{"compound": "Se1 Te1 W1", "system": "2D form, +4.8% biaxial strain in its plane", "method": "r²SCAN", "remark": "without LO-TO splitting", "highest Γ-point phonon frequency [1/cm]": 265}
{"compound": "Ca3 Mn2 O7", "space_group": "No. 63", "system": "-1.2% biaxial strain in the (001) plane", "method": "LDA", "remark": "doubtful: the gap is so narrow that the bands may be inverted", "direction-averaged hole mass m_h (harmonic mean) [m_e]": 2.132}
{"compound": "Si5 Sn1", "space_group": "No. 11", "system": "+1% biaxial strain in the (001) plane", "method": "r²SCAN", "theoretical direct gap E_g,dir [eV]": 0.518}
{"compound": "γ-CuI", "space_group": "F-43m", "method": "GGA-PBEsol", "volume per atom [Å³ per atom]": 26, "lab value": "volume = 29.08 Å³/atom (diffraction)"}
{"compound": "B2 N1 P1", "space_group": "No. 12", "method": "vdW-DF-cx", "direction-averaged hole mass m_h (harmonic mean) [m_e]": 0.585}
{"compound": "ZrWN2", "space_group": "P-3m1", "method": "WC", "D(E) averaged from about 0.2 eV below to about 0.2 eV above E_F [states/eV per atom]": 0.291}
{"compound": "GeSiO4", "space_group": "P63", "system": "at 12 GPa", "method": "GGA-PBE", "average electron effective mass [m_e]": 0.52}
{"compound": "O2 Sn1 Zn1", "space_group": "No. 99", "system": "on the lattice of CdSnO2", "method": "PBE+D3(BJ)", "average electron effective mass [m_e]": 0.39}
{"compound": "Ge1 O6 Si2", "space_group": "No. 21", "system": "+1% biaxial strain in the (001) plane", "method": "rigid-ion Morse (force field)", "volume per atom [Å³ per atom]": 15}
{"compound": "Mo2 Se7 Te1 W2", "space_group": "No. 8", "system": "-0.75% biaxial strain in the (100) plane", "method": "HSE06@PBE", "theoretical bandgap energy [eV]": 1.3}
{"compound": "Pb2HfZrO6", "space_group": "I4mm", "system": "+2% biaxial strain in the (110) plane, other dimensions held", "method": "GGA-PBEsol", "remark": "doubtful", "direction-averaged hole mass m_h (harmonic mean) [m_e]": 0.592}
{"compound": "Al2 Ga1 In3 N6", "space_group": "No. 8", "method": "GGA-PBEsol", "average electron effective mass [m_e]": 0.12}
{"compound": "TiCu", "space_group": "P63/mmc", "method": "GGA-PBEsol", "volume per atom [Å³ per atom]": 14, "lab value": "TiCu (P4/mmm): volume = 14.08 Å³/atom (diffraction)"}
{"compound": "VPt3Te8", "space_group": "P2/m", "method": "PBE+D3(BJ)", "volume per atom [Å³ per atom]": 24}
{"compound": "As2SeTe2", "space_group": "R3m", "method": "PBE+D4", "remark": "doubtful: the gap is so narrow that the bands may be inverted", "average electron effective mass [m_e]": 0.06}
{"compound": "cubic perovskite lead zirconate", "method": "GGA-PBEsol", "ΔE_f [eV per atom]": -2.5}
{"compound": "Al2 Ba1 Nb2 O12 Pb3", "space_group": "No. 107", "method": "HSE", "theoretical direct gap E_g,dir [eV]": 2.114}
{"compound": "C2 Hf3 N4 Nb3", "space_group": "No. 12", "method": "PET-OMat-S (machine-learned potential)", "ΔE_f [eV per atom]": -1.2}
{"compound": "As1 B1 In1 N1", "space_group": "No. 160", "method": "PET-OMat-S (machine-learned potential)", "lowest optical-branch frequency at the BZ center (negative for an imaginary mode) [1/cm]": 96.75}
{"compound": "Hf1 N2 O1 Ti1", "space_group": "No. 8", "method": "MACE-MPA-0 (machine-learned potential)", "lowest optical-branch frequency at the BZ center (negative for an imaginary mode) [1/cm]": 35.95}
{"compound": "Pd1 Pt1 Si1", "space_group": "No. 189", "method": "PET-OMat-S (machine-learned potential)", "isotropic shear modulus μ (Hill approximation) [GPa]": 52.11, "Young's modulus (Voigt–Reuss–Hill average) [GPa]": 143.2, "elastic stiffness coefficient c11 [GPa]": 268.1, "elastic stiffness coefficient c12 [GPa]": 189.0, "elastic stiffness coefficient c13 [GPa]": 153.1, "elastic stiffness coefficient c33 [GPa]": 207.8}
{"compound": "ZrS2", "space_group": "Fm-3m", "method": "PET-OMAD-S (machine-learned potential)", "volume per atom [Å³ per atom]": 20}
{"compound": "diplatinum silicide (Pt₂Si)", "space_group": "No. 139", "method": "PW91", "theoretical bandgap energy [eV]": 0.0}
{"compound": "S5 Se1 W3", "space_group": "No. 8", "system": "+1% biaxial strain in the (001) plane", "method": "GFN1-xTB (tight binding)", "elastic strain energy [meV/atom]": 2.485, "average in-plane normal stress (+ tensile, − compressive) [GPa]": 2.271}